Calculated properties

At the SevenNet-l3i5 (machine-learned potential) level, tetragonal ordered Sn$_{0.5}$Si$_{0.5}$O$_2$ in I4$_1$md shows a volume per atom of 10.3 Å³ per atom.

At the PBEsol level, L21 VMn$_2$Al (remark: doubtful) shows a volume per atom of 11.8 Å³ per atom.

According to PBE+D3(BJ), PbZnSeTe in R3m has a volume per atom of 31.2 Å³ per atom.

At the CHGNet 0.3.0 (machine-learned potential) level, α-ferric oxide in R$\bar{3}$c shows a volume per atom of 10.7 Å³ per atom. In experiments on it, the volume is 10.06 Å³/atom (diffraction).

According to PBEsol, orthorhombic germanium diselenide in Fdd2 has a volume per atom of 28.7 Å³ per atom.

According to rigid-ion Morse (force field), triclinic SnSiGe$_2$O$_8$ in P$\bar{1}$ has a volume per atom of 9.7 Å³ per atom.

At the PBEsol level, trigonal ordered Sc$_{0.5}$Ga$_{0.5}$N in P3m1 shows a volume per atom of 12.7 Å³ per atom.

At the rev-vdW-DF2 level, HfZrS4 in P2/m shows a volume per atom of 21.8 Å³ per atom.

At the MACE-MPA-0 (machine-learned potential) level, In4Ga2P3Sb2As in Cm shows a volume per atom of 27.9 Å³ per atom.

At the PBEsol level, monoclinic In$_5$Al$_3$AsPSb$_6$ in Pm shows a volume per atom of 30.3 Å³ per atom.

According to PET-OMAD-S (machine-learned potential), bcc niobium has a volume per atom of 17.5 Å³ per atom. When it is measured, the volume is 18.56 Å³/atom (diffraction).

According to SCAN, Pb2SeS in P4/mmm has a volume per atom of 27.8 Å³ per atom.

At the LDA level, orthorhombic PbSn$_3$O$_4$ in Amm2 shows a volume per atom of 17.6 Å³ per atom.

At the PBEsol level, tetragonal ordered Sn$_{0.25}$Si$_{0.75}$ in P$\bar{4}$m2 shows a volume per atom of 23.2 Å³ per atom.

According to LDA, tetragonal Li$_3$Cl$_2$I in I4/mmm has a volume per atom of 19.2 Å³ per atom.

At the PBEsol level, gamma-germanium nitride shows a volume per atom of 10.0 Å³ per atom.

At the PBE level, L10 AuAg in P4/mmm shows a volume per atom of 17.8 Å³ per atom.

At the PBE+D3(BJ) level, BiAsSeTe2 in R3m shows a volume per atom of 28.2 Å³ per atom.

At the PBEsol level, rhombohedral ZnCdSn$_2$O$_6$ in R3 shows a volume per atom of 12.1 Å³ per atom.

According to r2SCAN, hexagonal ordered Ta$_{0.5}$Nb$_{0.5}$C in P$\bar{6}$m2 has a volume per atom of 13.1 Å³ per atom.

According to PBEsol, triclinic InGa$_2$PSbAs in P1 has a volume per atom of 25.3 Å³ per atom.

At the SevenNet-0 (machine-learned potential) level, Cs2RbSn3Br9 in P-3m1 shows a volume per atom of 40.7 Å³ per atom.

At the rigid-ion Morse (force field) level, orthorhombic BST50 in Amm2 (remark: doubtful) shows a volume per atom of 12.4 Å³ per atom.

According to PET-OMAD-S+D3(BJ) (machine-learned potential), InSe in R3m has a volume per atom of 27.3 Å³ per atom.